Task: estimate the r²SCAN result for AgCuO2 (space group C2/m).
Answer: volume per atom 12.0 Å3/atom
Experimentally, AgCuO2 (R-3m) has a volume of 12.39 Å³/atom (diffraction).

Task: estimate the r2SCAN50 result for Pb2SnSe3 (space group Pmmn).
Answer: volume per atom 29.4 Å3/atom

Task: estimate the rMS-RPBEl result for MgSiPSb (space group Cc).
Answer: volume per atom 25.6 Å3/atom

Q: What does r2SCAN+SOC give for Zr3HfSi4 (space group Pm)?
A: The volume per atom is 17.5 Å3/atom.